First-principles data

compound & space group & system & theory & theoretical electronic band gap [eV] & measured \\
\hline
AlCuNi & Cmcm & (010)-plane biaxial strain: +1.2% & HSE06 & 0.00 & - \\
InBSb2 & P-4m2 & under uniaxial strain of +0.8% in the [001] direction & HISS+SOC & 0.00 & - \\
chalcopyrite copper aluminium ditelluride & - & +3% biaxial strain parallel to (100), zero out-of-plane strain & r2SCAN+D3(BJ)-ATM & 1.40 & unstrained CuAlTe2 (I-42d): band gap = 2.06 eV \\
Al2GaSb3 & I-4m2 & - & LDA & 0.56 & - \\
HfTiO4 & I41md & - & DD-PBE0+SOC & 4.11 & HfTiO4 (orthorhombic, Pbcn): optical gap = 3.42 eV (film, annealed, indirect allowed transition, XPS Hf:Ti 0.38:0.62, optical absorption) \\
SiSeS & P2/m & - & HSE06+D3 & 1.28 & - \\
ZnIr3 & P4/mmm & - & PBEsol & 0.00 & - \\
Al5PBi2Sb2 & R3m & - & HSE06 & 0.41 & - \\
GaBAs2 & R3m & - & HSE06 & 1.07 & - \\
Al4N2PAs & Cm & - & optPBE-vdW & 0.00 & - \\
SrCuSbF & P4/nmm & - & PBEsol & 0.00 & - \\
NaSrBa2 & Cmmm & in the Ba2SrCa lattice & LDA & 0.00 & - \\
arsenopyrite-type FeAsTe & - & - & HISS & 1.81 & - \\
chalcopyrite lithium aluminum ditelluride & - & - & LDA & 2.38 & - \\
CrTi4 & I4/m & (001)-plane biaxial strain: -3% & HSE06 & 0.00 & - \\
2H β-CuCNS & - & - & LDA & 1.67 & band gap = 3.6 eV \\
Zn4PbS3Se2 & C2/m & - & r2SCAN0+SOC & 1.40 & - \\
Cd2HfO4 & Cmmm & - & DD-RSH-CAM & 3.88 & - \\
LaRhGe & I41md & - & HSE06 & 0.00 & - \\
TlPdMg4 & I422 & - & HSE06 & 0.00 & - \\
Ga3Al2AsBi4 & Imm2 & - & TASK & 0.00 & - \\
CuSr2N2 & I4/mmm & - & rev-vdW-DF2 & 0.00 & - \\
titanium monoarsenide & P-6m2 & (0001)-plane biaxial strain: -2% & PBEsol+DMFT & 0.00 & unstrained TiAs (P63/mmc): band gap = 0 eV (metallic, no gap) \\
Cu2CdSiS2Se2 & Fmm2 & at 0.5 GPa & GW (G0W0 from r2SCAN) & 1.45 & - \\